Fe3Sn (Fm-3m) by rev-vdW-DF2 => calculated band gap 0.00 eV
CdHgSe2 (P-4m2), Bi substituting for Se, 6.25% Bi by HSE06 => net spin moment of the cell 3 μB, largest spin moment on one atom 0.468 μB
(110) rock-salt CsCl surface (Fm-3m), 7.5 Å film by WC => surface energy 0.24 J/m²
Cu2InAlO4 (P-3m1), (10-10) surface, 5.3 Å film by r2SCAN => ionization potential 4.95 eV
(110) zinc-blende SiGe surface, 11.9 Å film, hydrogen-capped by PW91 => electron affinity 3.53 eV
fcc In by rSCAN => density of states within about 0.4 eV of the Fermi level 0.469 states/eV per atom
B33 ZrNi by PBE => lattice constant a 3.307 Å, lattice constant b 9.978 Å, lattice constant c 4.072 Å [experiment: a = 3.262, b = 9.972, c = 4.103 Å (orthorhombic Cmcm, 300 K, powder XRD, on the paper's own axes)]
MnI2 (P-3m1) by HSEsol (remark: not the ground state) => largest spin moment on one atom 4.519 μB [experiment: ordered moment 4.6 μB (trigonal, for Mn, 1.3 K)]
Ta2Nb2BC (P-3m1), (10-10) surface, 8.1 Å film by LDA => mean distance to the nearest neighbour 2.155 Å, distance between the film's outermost nuclei 6.708 Å, shortest distance between two atoms 2.089 Å
BeZnO2 (I-42d), Au substituting for Zn, 1 in 10 by r2SCAN => net spin moment of the cell 1 μB, largest spin moment on one atom 0.421 μB
ScYN2 (P4/mmm) by PBE => lattice constant a 3.349 Å, lattice constant c 4.722 Å, density 5.075 g/cm³, mean distance to the nearest neighbour 2.361 Å, shortest distance between two atoms 2.361 Å
(11-20) Ba2HF3 surface (R3m), 4.4 Å film by PBE0@PBE => electron affinity 0.44 eV
AlFe3Co2Ni2 (I4mm) by revPBE => net moment 1.55 μB per atom
Bi2TiAlO6 (I4mm) by MACE-MPA-0 (machine-learned potential) (remark: doubtful: it relaxed to a cell whose proportions differ from the given one's by over 8%) => highest zone-centre vibration of the computed cell 665.6 cm⁻¹, energy of mixing from BiAlO3 and BiTiO3 in the P4mm structure -5.444 meV/atom
In2NAs (P-4m2), neutral native As interstitial (As_i), 32-atom cell, from the pure elements by MACE-MPA-0 (machine-learned potential) => defect formation energy 1.13 eV
HfGe2SiO8 (Pmmm), Ga incorporated on the Ge sublattice (Ga_Ge) (site 1 of 2), 1 in 6 by HSE06 => calculated widest gap near the Fermi level 3.159 eV, calculated gap between filled and empty levels 0.000 eV